Computed values

r²SCAN run on Mn2RuCo [Pmmm] (remark: doubtful: it includes the strain energy of another functional's geometry) finished: formation energy = 0.2 eV/atom
GGA-PBE run on Ta2V2Ni2C [I-4m2] finished: formation energy = -0.4 eV/atom
DFT-LDA run on ordered Ba0.5Sr0.5TiO3 [Fm-3m] finished: formation energy = -3.5 eV/atom
GGA-PBEsol run on Co3TlN [Pm-3m], spins ferromagnetic finished: formation energy = 0.0 eV/atom
DFT-LDA run on ZrTi2Zn2Sn2 [Fmmm] finished: formation energy = -0.4 eV/atom
DFT-LDA run on CdHgSSe [Pmm2] (remark: doubtful: it includes the strain energy of another functional's geometry) finished: formation energy = -0.4 eV/atom
MACE-MPA-0 (machine-learned potential) run on Cu3Br2I [I4/mmm] finished: formation energy = -0.1 eV/atom
MACE-MPA-0 (machine-learned potential) run on TiSnSi2O8 [Pmmm] finished: formation energy = -2.5 eV/atom
DFT-LDA run on AgInTe2 [R-3m] (remark: doubtful: it includes the strain energy of another functional's geometry) finished: formation energy = -0.2 eV/atom [lab value: AgInTe2 (I-42d): formation enthalpy = -115.1 kJ/mol (powder, 298 K, solid-state EMF at 420-489 K)]
PBE+U run on FeVBO4 [Pnma] finished: formation energy = -2.4 eV/atom
GGA-PBEsol run on ZrSiC2 [Cm] finished: formation energy = 0.0 eV/atom
BLYP run on Sc2PI3 [P4/mmm] finished: formation energy = -1.1 eV/atom